With DFT-PBEsol, we obtain for AlZr3C in Pm-3m, No. 221 an atomic volume of 18.0 A^3/atom. With SCAN+rVV10, we obtain for InPtTi6 in Pm-3, No. 200 (external pressure of 3 GPa) an atomic volume of 16.2 A^3/atom. With EAM (force field), we obtain for Co4WTa5 in P4/mmm, No. 123 an atomic volume of 14.8 A^3/atom. Calculations on InPdPtPr in P63mc, No. 186 with DFT-PBEsol yield an atomic volume of 20.4 A^3/atom. With DFT-PBEsol, we obtain for Mg5Be2S4Se3 in R3m, No. 160 an atomic volume of 21.4 A^3/atom. Calculations on SnPb5S6 in P2/m, No. 10 (external pressure of 4.5 GPa) with PET-MAD-S 1.6 (machine-learned potential) yield an atomic volume of 24.7 A^3/atom. Calculations on Hf2Ta2C3 in C2/m with DFT-PBEsol yield an atomic volume of 13.0 A^3/atom. With SevenNet-0 (machine-learned potential), we obtain for KO2Cl in Cmcm, No. 63 an atomic volume of 19.4 A^3/atom. In experiments on it, the volume is 18.07 Å³/atom (293 K, diffraction). With DFT-r2SCAN, we obtain for La6C2SnSb in Fm-3m, No. 225 an atomic volume of 28.2 A^3/atom. With SG4, we obtain for Hg2SiSe4 in I-42m an atomic volume of 27.2 A^3/atom. Calculations on C6N6O3 in P21, No. 4 (+2.25% biaxial strain parallel to (001)) with rVV10 (remark: doubtful: the cell isn't fully relaxed) yield an atomic volume of 13.0 A^3/atom. Calculations on Be4CsP3 in P4/mmm, No. 123 with mBEEF yield an atomic volume of 17.2 A^3/atom.